rhombohedral CaCdBr2 (space group R-3m, #166) by r²SCAN (remark: without LO-TO splitting) → top zone-centre optical mode 236 cm-1
RaAlInTe4 (space group I222), +2.4% uniaxial strain along [100] by HSE06 (remark: without LO-TO splitting) → top zone-centre optical mode 311 cm-1
monoclinic HfZr2N (space group C2, #5) by MACE-MPA-0 (machine-learned potential) (remark: without LO-TO splitting) → top zone-centre optical mode 475 cm-1
tetragonal NiAuSn (space group I4/mmm, #139) by MACE-MPA-0 (machine-learned potential) (remark: without LO-TO splitting) → top zone-centre optical mode 162 cm-1
tetragonal HfCo3Al2 (space group P4/mmm, #123) by r²SCAN (remark: without LO-TO splitting) → top zone-centre optical mode 393 cm-1
rhombohedral Mg2Pb3S3Se2 (space group R-3m, #166), ε_biax = -2% in the (10-10) plane by PBEsol (remark: without LO-TO splitting) → top zone-centre optical mode 299 cm-1
tetragonal BaZnGa2Ge (space group I-4m2, #119) by PBEsol (remark: without LO-TO splitting) → top zone-centre optical mode 196 cm-1
orthorhombic BaSrMgAs2 (space group Cmc21, #36), at 0.5 GPa by r²SCAN (remark: without LO-TO splitting) → top zone-centre optical mode 273 cm-1
trigonal GeSiC (space group P3m1, #156), at 9 GPa by PBEsol (remark: without LO-TO splitting) → top zone-centre optical mode 747 cm-1
hexagonal W2N (space group P63/mmc, #194), ε_biax = +4.5% in the (10-10) plane by BEEF-vdW (remark: without LO-TO splitting) → top zone-centre optical mode 463 cm-1
Al4NiZn3 (space group P4/mmm) by SevenNet-l3i5 (machine-learned potential) (remark: without LO-TO splitting) → top zone-centre optical mode 319 cm-1
tetragonal VCuN (space group P4/nmm, #129), at 12 GPa by r²SCAN (remark: without LO-TO splitting) → top zone-centre optical mode 618 cm-1
orthorhombic CaAl2Te2Se2 (space group Pnc2, #30), fixed SrAl2Te2Se2 cell by r²SCAN (remark: without LO-TO splitting) → top zone-centre optical mode 407 cm-1
orthorhombic Ru5Ga (space group Cmmm, #65), fixed Fe5Ga cell by MACE-MPA-0 (machine-learned potential) (remark: without LO-TO splitting) → top zone-centre optical mode 367 cm-1
TiIrRhAl (space group I-4m2) by PET-OMat-S (machine-learned potential) (remark: without LO-TO splitting) → top zone-centre optical mode 322 cm-1
tetragonal NaH2N (space group P-421m, #113) by rVV10 (remark: without LO-TO splitting) → top zone-centre optical mode 3267 cm-1 [observed: NaH2N (Fddd): highest zone-centre phonon = 3261 cm⁻¹ (powder, 295 K, Raman spectroscopy)]
CrB-type YGe (space group Cmcm, #63), +1.6% (001) biaxial strain, out-of-plane dimension fixed by HSEsol (remark: without LO-TO splitting) → top zone-centre optical mode 207 cm-1
tetragonal ordered Mg0.5Cd0.5O (space group I-42d, #122) by PBEsol (remark: without LO-TO splitting) → top zone-centre optical mode 546 cm-1
AlScZr2 (space group P4mm) by MACE-MPA-0 (machine-learned potential) (remark: without LO-TO splitting) → top zone-centre optical mode 248 cm-1
trigonal SrCaNI (space group P-3m1, #164) by PBEsol (remark: without LO-TO splitting) → top zone-centre optical mode 439 cm-1
Pd4S (space group P-421c), +3.6% uniaxial strain along [100], other dimensions held by r²SCAN (remark: without LO-TO splitting) → top zone-centre optical mode 300 cm-1
monoclinic RbKS5 (space group Cm, #8), at 4.5 GPa by r²SCAN (remark: without LO-TO splitting) → top zone-centre optical mode 502 cm-1
orthorhombic Co3MoN4 (space group Pmn21, #31) by PBEsol (remark: without LO-TO splitting) → top zone-centre optical mode 694 cm-1
Heusler MnCo2Si, ε_biax = +3% in the (110) plane by MACE-MPA-0 (machine-learned potential) (remark: without LO-TO splitting) → top zone-centre optical mode 327 cm-1
tetragonal SrAgGe3 (space group I4mm, #107) by PBEsol (remark: without LO-TO splitting) → top zone-centre optical mode 209 cm-1
triclinic N (space group P-1, #2) by HSE06+D3 (remark: doubtful: the differences between the cells may be largely numerical noise or rounding; without LO-TO splitting) → top zone-centre optical mode 2556 cm-1 [observed: N2 (Pa-3): highest zone-centre phonon = 2328 cm⁻¹ (Raman)]
orthorhombic ordered Sr0.5Ca0.5O (space group Pnma, #62) by r²SCAN (remark: without LO-TO splitting) → top zone-centre optical mode 573 cm-1
In3Ga2P2Sb3 (space group R3m) by GAM (remark: without LO-TO splitting) → top zone-centre optical mode 324 cm-1
TiNiCuAl (space group F-43m), -0.5% biaxial strain in the (001) plane by r²SCAN (remark: without LO-TO splitting) → top zone-centre optical mode 321 cm-1
monoclinic ScTaO4 (space group C2/m, #12) by r²SCAN (remark: without LO-TO splitting) → top zone-centre optical mode 875 cm-1
rhombohedral ordered KBr0.5I0.5 (space group R-3m, #166) by r²SCAN (remark: without LO-TO splitting) → top zone-centre optical mode 136 cm-1
rhombohedral MgSnBr6 (space group R-3, #148), +3% (0001) biaxial strain, out-of-plane dimension fixed by r²SCAN (remark: without LO-TO splitting) → top zone-centre optical mode 211 cm-1